First-principles data

Calculations on ordered Hg0.5Cd0.5Te (#31) with r²SCAN+rVV10 yield a volume per atom of 34.7 A^3/atom.
Calculations on BaCu8As4 (#87) with r2SCAN yield a volume per atom of 16.5 A^3/atom. In experiments on it, the volume is 16.69 Å³/atom (diffraction).